Simulation summary

cubic KTaO3 | LAK (remark: without LO-TO splitting) | top zone-centre optical mode: 527 cm⁻¹ [observed: highest zone-centre phonon 546 cm⁻¹ (single crystal, 300 K, hyper-Raman scattering)]
orthorhombic PdS2 in Pbca, No. 61, at the r2SCAN geometry | r²SCAN0 | calculated bandgap: 2.00 eV [observed: band gap 0.7 eV]
rock-salt AgF | SCAN (remark: the same as its TO mode, since it is a metal in this method) | long-wavelength LO phonon frequency ω_LO: 192 cm⁻¹ [observed: zone-centre LO phonon 9.6 THz (NaCl structure)]
hexagonal YMnO3 in P6_3cm, No. 185 | LDA | volume: 11.7 Å3/atom [observed: volume 12.37 Å³/atom (180 K, diffraction)]